First-principles data

r2SCAN predicts that TiCu2SeTe2 (Cmc2_1, No. 36) (-0.5% uniaxial strain along [010]) has a cell length a of 12.76 Å, a lattice constant b of 6.412 Å, a unit cell dimension c of 6.302 Å, a crystallographic density D_x of 6.557 g/cm^3, a mean nearest-neighbor separation of 2.459 Å and a minimum distance from Te to its nearest neighbors of 2.626 Å.

HSE06 gives AuSr2LiO4 (P4/mmm, No. 123) a cell length a of 5.708 Å, a unit cell dimension c of 3.424 Å, a crystallographic density D_x of 6.595 g/cm^3, a mean nearest-neighbor separation of 2.168 Å, a minimum distance from Li to its nearest neighbors of 2.033 Å and a longest Li–neighbour distance in the first coordination sphere of 2.033 Å.

r2SCAN+rVV10 gives Mo2PtSe2Te4 (P-6m2, No. 187) (-1% biaxial strain in the (0001) plane) a cell length a of 3.522 Å, a unit cell dimension c of 21.01 Å, a crystallographic density D_x of 7.765 g/cm^3, a mean nearest-neighbor separation of 2.661 Å, a minimum distance from Te to its nearest neighbors of 2.719 Å and a longest Te–neighbour distance in the first coordination sphere of 2.720 Å.

HSE06 gives AlInAuCuTe4 (I-4, No. 82) (-1.6% biaxial strain in the (110) plane) a cell length a of 6.211 Å, a unit cell dimension c of 12.31 Å, a crystallographic density D_x of 6.387 g/cm^3, a mean nearest-neighbor separation of 2.626 Å, a minimum distance from Au to its nearest neighbors of 2.717 Å and a longest Au–neighbour distance in the first coordination sphere of 2.729 Å.

r2SCAN+rVV10 predicts that SnPbS2 (P2_1/m, No. 11) has a cell length a of 6.262 Å, a lattice constant b of 4.126 Å, a unit cell dimension c of 8.333 Å, a crystallographic density D_x of 6.481 g/cm^3, a mean nearest-neighbor separation of 2.645 Å and a ∠(a, c) of the conventional cell of 111.8 degrees. When SnPbS2 (teallite, Pnma) is measured, the density is 6.4 g/cm³.

r2SCAN gives TiZr3Sb4 (P3m1, No. 156) a cell length a of 4.081 Å, a unit cell dimension c of 13.39 Å, a crystallographic density D_x of 6.950 g/cm^3 and a mean nearest-neighbor separation of 2.850 Å.

r2SCAN predicts that SrNiGe2 (Cmcm) has a cell length a of 4.406 Å, a lattice constant b of 17.16 Å, a unit cell dimension c of 4.178 Å, a crystallographic density D_x of 6.133 g/cm^3 and a mean nearest-neighbor separation of 2.592 Å. Measurements on it find a = 4.429, b = 17.42, c = 4.2 Å (single crystal, single-crystal X-ray diffraction, on the paper's own axes).

r2SCAN gives Zn4Hg3Te7 (R3m, No. 160) a cell length a of 4.457 Å, a unit cell dimension c of 76.82 Å, a crystallographic density D_x of 6.620 g/cm^3, a mean nearest-neighbor separation of 2.698 Å, a minimum distance from Te to its nearest neighbors of 2.637 Å and a longest Te–neighbour distance in the first coordination sphere of 2.819 Å.

r2SCAN predicts that PdMoTiHf (P4mm, No. 99) (+1.2% biaxial strain in the (001) plane) has a cell length a of 3.288 Å, a unit cell dimension c of 6.329 Å, a crystallographic density D_x of 10.40 g/cm^3, a mean nearest-neighbor separation of 2.781 Å, a minimum distance from Hf to its nearest neighbors of 2.841 Å and a longest Hf–neighbour distance in the first coordination sphere of 3.288 Å.

HSE06 predicts that VLuPO (Pmma, No. 51) has a cell length a of 5.631 Å, a lattice constant b of 4.110 Å, a unit cell dimension c of 5.939 Å, a crystallographic density D_x of 6.593 g/cm^3, a mean nearest-neighbor separation of 2.245 Å and a minimum distance from Lu to its nearest neighbors of 2.103 Å.

r2SCAN gives NaLaNiCuAs2 (P-6m2) a cell length a of 4.096 Å, a unit cell dimension c of 16.78 Å, a crystallographic density D_x of 5.913 g/cm^3, a mean nearest-neighbor separation of 2.602 Å, a minimum distance from La to its nearest neighbors of 3.041 Å and a longest La–neighbour distance in the first coordination sphere of 3.272 Å.

r2SCAN predicts that Co6MoTi (P-6m2, No. 187) has a cell length a of 5.038 Å, a unit cell dimension c of 4.055 Å, a crystallographic density D_x of 9.265 g/cm^3, a mean nearest-neighbor separation of 2.442 Å, a minimum distance from Ti to its nearest neighbors of 2.520 Å and a longest Ti–neighbour distance in the first coordination sphere of 2.536 Å.

r2SCAN+rVV10 gives C2H8MnN2O4Te2 (P2_1/c, No. 14) (at 8 GPa) a cell length a of 7.115 Å, a lattice constant b of 9.551 Å, a unit cell dimension c of 6.050 Å, a crystallographic density D_x of 3.587 g/cm^3, a mean nearest-neighbor separation of 1.181 Å and an average of the 6 shortest interatomic distances from the Mn site of 2.149 Å.

HSE06+D3 predicts that O (P42/mnm) (remark: doubtful: two programs disagree under rVV10) has a cell length a of 4.604 Å, a mean nearest-neighbor separation of 1.209 Å, a minimum distance from O to its nearest neighbors of 1.209 Å and a longest O–neighbour distance in the first coordination sphere of 1.209 Å.

r2SCAN+D3(BJ) predicts that beta-V2O5 (P2_1/m, No. 11) (-1% biaxial strain in the (001) plane) has a cell length a of 6.195 Å, a lattice constant b of 3.513 Å, a unit cell dimension c of 7.127 Å, a crystallographic density D_x of 3.894 g/cm^3, a mean nearest-neighbor separation of 1.694 Å and a minimum distance from V to its nearest neighbors of 1.575 Å. As measured, V2O5 (P21/m) has a = 7.102, b = 3.567, c = 6.274 Å (powder X-ray diffraction, on the paper's own axes). As measured, unstrained V2O5 (rhombic, Pmmn) has a density of 3.357 g/cm³ (291 K).

HSE06 predicts that alpha-B (R-3m) has a cell length a of 4.877 Å, a unit cell dimension c of 12.50 Å, a crystallographic density D_x of 2.510 g/cm^3, a mean nearest-neighbor separation of 1.717 Å, a minimum distance from B to its nearest neighbors of 1.665 Å and a longest B–neighbour distance in the first coordination sphere of 1.999 Å. Experiment gives it a = 4.91, c = 12.57 Å (α-rhombohedral). Experiment gives B (β-rhombohedral, R-3m) a density of 2.34 g/cm³ (grown with N2, under 0.2 wt% N).

PBEsol gives Zn2TlRbP2 (P-3m1, No. 164) a cell length a of 4.033 Å, a unit cell dimension c of 10.24 Å, a crystallographic density D_x of 5.553 g/cm^3 and a mean nearest-neighbor separation of 2.694 Å.

PBEsol gives Pd5VTe (P4/mmm, No. 123) a cell length a of 3.880 Å, a unit cell dimension c of 7.623 Å, a crystallographic density D_x of 10.28 g/cm^3, a mean nearest-neighbor separation of 2.718 Å, a minimum distance from V to its nearest neighbors of 2.718 Å and a longest V–neighbour distance in the first coordination sphere of 2.743 Å.

r2SCAN predicts that BaGe7P12 (R-3, No. 148) has a cell length a of 12.72 Å, a unit cell dimension c of 9.338 Å, a crystallographic density D_x of 3.874 g/cm^3, a mean nearest-neighbor separation of 2.306 Å, a minimum distance from Ge to its nearest neighbors of 2.296 Å and a longest Ge–neighbour distance in the first coordination sphere of 2.559 Å. When it is measured, a = 12.631 Å (powder X-ray diffraction).

HSE06 gives chalcopyrite AlAgSe2 (I-42d, No. 122) (+1% uniaxial strain along [001]) a cell length a of 5.983 Å, a unit cell dimension c of 11.08 Å, a crystallographic density D_x of 4.903 g/cm^3, a mean nearest-neighbor separation of 2.467 Å, a minimum distance from Se to its nearest neighbors of 2.399 Å and a longest Se–neighbour distance in the first coordination sphere of 2.672 Å. Experiment gives unstrained AlAgSe2 (I-42d) a = 5.968 Å. Experiment gives unstrained AlAgSe2 (chalcopyrite, I-42d) a density of 5.07 g/cm³ (X-ray).

HSE06 gives rhombohedral BiAgSe2 (R-3m, No. 166) (at 6 GPa) a cell length a of 4.080 Å, a unit cell dimension c of 19.02 Å, a crystallographic density D_x of 8.624 g/cm^3, a mean nearest-neighbor separation of 2.815 Å, a minimum distance from Ag to its nearest neighbors of 2.790 Å and a longest Ag–neighbour distance in the first coordination sphere of 2.790 Å. In the lab, BiAgSe2 (R-3m) at ambient pressure shows a = 4.165, c = 19.793 Å (diffraction). In the lab, BiAgSe2 (room-temperature phase, hexagonal, P-3m1) at ambient pressure shows a density of 7.94 g/cm³ (298 K, X-ray).

r2SCAN predicts that VNiO4 (C2/m, No. 12) has a cell length a of 11.49 Å, a lattice constant b of 3.672 Å, a unit cell dimension c of 6.506 Å, a crystallographic density D_x of 4.393 g/cm^3, a mean nearest-neighbor separation of 1.757 Å and a ∠(a, c) of the conventional cell of 107.1 degrees.

r2SCAN predicts that Nb4Zr (C2/m, No. 12) has a cell length a of 13.96 Å, a lattice constant b of 4.657 Å, a unit cell dimension c of 2.933 Å, a crystallographic density D_x of 8.132 g/cm^3, a mean nearest-neighbor separation of 2.854 Å and a ∠(a, c) of the conventional cell of 97.69 degrees.

r2SCAN predicts that V4Mo3Ru2 (P-3m1) has a cell length a of 4.290 Å, a unit cell dimension c of 7.933 Å, a crystallographic density D_x of 9.109 g/cm^3, a mean nearest-neighbor separation of 2.603 Å, a minimum distance from Ru to its nearest neighbors of 2.577 Å and a longest Ru–neighbour distance in the first coordination sphere of 3.047 Å.

HSE06 gives Cd6S2SeTe3 (P3m1, No. 156) (+2% uniaxial strain along [0001]) a cell length a of 4.404 Å, a unit cell dimension c of 22.22 Å, a crystallographic density D_x of 5.342 g/cm^3, a mean nearest-neighbor separation of 2.664 Å, a minimum distance from Se to its nearest neighbors of 2.674 Å and a longest Se–neighbour distance in the first coordination sphere of 2.692 Å.

r2SCAN gives SnZnY (P6_3/mmc, No. 194) (+1% biaxial strain in the (0001) plane) a cell length a of 4.598 Å, a crystallographic density D_x of 6.663 g/cm^3 and a mean nearest-neighbor separation of 2.850 Å.

PBEsol gives InSbSTe2 (Cm, No. 8) a cell length a of 18.68 Å, a lattice constant b of 4.211 Å, a unit cell dimension c of 7.132 Å, a crystallographic density D_x of 6.251 g/cm^3, a mean nearest-neighbor separation of 2.766 Å and a ∠(a, c) of the conventional cell of 97.22 degrees.

r2SCAN+D3(BJ) predicts that C8H5ClN4 (P-1, No. 2) (+1% biaxial strain in the (001) plane) has a cell length a of 3.728 Å, a lattice constant b of 9.973 Å, a unit cell dimension c of 11.21 Å, a crystallographic density D_x of 1.592 g/cm^3, a mean nearest-neighbor separation of 1.219 Å and a minimum distance from C to its nearest neighbors of 1.081 Å. Measurements on C8H5ClN4 (P-1) find a = 3.755, b = 10.098, c = 11.314 Å (187 K, X-ray diffraction, on the paper's own axes).

r2SCAN+D3(BJ) gives 1T-HfSe2 (P-3m1) a cell length a of 3.743 Å, a unit cell dimension c of 6.200 Å, a crystallographic density D_x of 7.425 g/cm^3 and a mean nearest-neighbor separation of 2.662 Å. In the lab, it shows a = 3.733, c = 6.146 Å (C6) and a density of 7.46 g/cm³.

r2SCAN gives B11 AuTi (-2% biaxial strain in the (001) plane) a cell length a of 3.261 Å, a unit cell dimension c of 6.262 Å, a crystallographic density D_x of 12.21 g/cm^3, a mean nearest-neighbor separation of 2.706 Å, a minimum distance from Ti to its nearest neighbors of 2.706 Å and a longest Ti–neighbour distance in the first coordination sphere of 3.261 Å. When unstrained AuTi (P4/nmm) is measured, a = 3.335, c = 6.028 Å.

r2SCAN gives Ag2Te2O7 (Imma, No. 74) (-1.5% biaxial strain in the (001) plane) a cell length a of 7.182 Å, a lattice constant b of 10.06 Å, a unit cell dimension c of 7.723 Å, a crystallographic density D_x of 6.937 g/cm^3, a mean nearest-neighbor separation of 1.990 Å and a minimum distance from Ag to its nearest neighbors of 2.392 Å. Measurements on Ag2Te2O7 (Imma) find a = 7.266, b = 10.143, c = 7.602 Å (on the paper's own axes).

PBEsol gives FeB-type HfSi (Pnma) a cell length a of 6.823 Å, a lattice constant b of 3.758 Å, a unit cell dimension c of 5.202 Å, a crystallographic density D_x of 10.29 g/cm^3 and a mean nearest-neighbor separation of 2.568 Å. Experiment gives it a = 6.889, b = 3.772, c = 5.223 Å (diffraction, on the paper's own axes) and a density of 10.27 g/cm³ (FeB type).